{"formula": "CrS₂", "sg": "P4₂/mnm", "xc": "r²SCAN+rVV10", "V/N [Å3/atom]": 18}
{"formula": "Ta₂MoSn", "sg": "P4₂/mmc", "xc": "DFT-r2SCAN", "V/N [Å3/atom]": 18}
{"formula": "La₂NiI₂", "sg": "P6̄m2", "xc": "DFT-r2SCAN", "V/N [Å3/atom]": 38}
{"formula": "Th₅BBi₃", "sg": "P6₃/mcm", "xc": "r²SCAN+rVV10", "V/N [Å3/atom]": 28}
{"formula": "CaHgCl₄", "sg": "P2₁/c", "xc": "r²SCAN+rVV10", "V/N [Å3/atom]": 27}
{"formula": "Ru2P", "sg": "Pnma", "case": "no spin", "xc": "DFT-r2SCAN", "V/N [Å3/atom]": 13, "observed": "Ru2P (Pnma): volume 13.09 Å³/atom (diffraction)"}
{"formula": "La₄Bi₂O₆(SO₄)Se₂", "sg": "P1", "xc": "DFT-r2SCAN", "V/N [Å3/atom]": 19}
{"formula": "RbB₂F₇", "sg": "Cm", "xc": "r²SCAN+rVV10", "V/N [Å3/atom]": 15}
{"formula": "RbCu2Br3", "sg": "Cmcm", "xc": "r²SCAN+rVV10", "V/N [Å3/atom]": 27}
{"formula": "MgAl₄B", "sg": "P6/mmm", "xc": "DFT-r2SCAN", "V/N [Å3/atom]": 16}
{"formula": "Cs₂Mg₂W₃O₁₂", "sg": "P2₁3", "xc": "DFT-r2SCAN", "V/N [Å3/atom]": 17, "observed": "volume 16.94 Å³/atom (296 K, diffraction)"}
{"formula": "CsZnF₃", "sg": "Pm3̄m", "xc": "DFT-r2SCAN", "V/N [Å3/atom]": 15}
{"formula": "Rb₂KAu₃As₂", "sg": "R3̄m", "xc": "r²SCAN+rVV10", "V/N [Å3/atom]": 29}
{"formula": "RbNi₂CoO₆", "sg": "P3̄1m", "xc": "r²SCAN+U", "V/N [Å3/atom]": 14}
{"formula": "K₂Ag₃BH₄", "sg": "P3", "xc": "DFT-r2SCAN", "V/N [Å3/atom]": 19}
{"formula": "Ca4BiSbO", "sg": "I4mm", "xc": "DFT-r2SCAN", "V/N [Å3/atom]": 26}
{"formula": "MgHg₂ZnS₄", "sg": "Pmn2₁", "xc": "DFT-r2SCAN", "V/N [Å3/atom]": 23}
{"formula": "YInS₂", "sg": "P3̄m1", "xc": "optB86b-vdW", "V/N [Å3/atom]": 26}
{"formula": "Pr₃CBr₅", "sg": "P1̄", "xc": "r²SCAN+rVV10", "V/N [Å3/atom]": 31}
{"formula": "Li₂MgSnS₄", "sg": "I4̄", "xc": "DFT-r2SCAN", "V/N [Å3/atom]": 22}
{"formula": "Sc₄Re₅Al₃", "sg": "P6̄m2", "xc": "DFT-r2SCAN", "V/N [Å3/atom]": 17}
{"formula": "LuSc5Rh4", "sg": "P4/mmm", "xc": "DFT-PBEsol", "V/N [Å3/atom]": 18}
{"formula": "NaBaAlH₆", "sg": "F4̄3m", "xc": "DFT-r2SCAN", "V/N [Å3/atom]": 13}
{"formula": "RbInH₄", "sg": "I4₁/a", "xc": "DFT-PBEsol", "V/N [Å3/atom]": 18}